Computed values

AsS (C2/c); DSH; calculated electronic band gap: 3.09 eV [lab value: AsS (P21/c): band gap = 2.4 eV (single crystal, photoconductivity threshold)]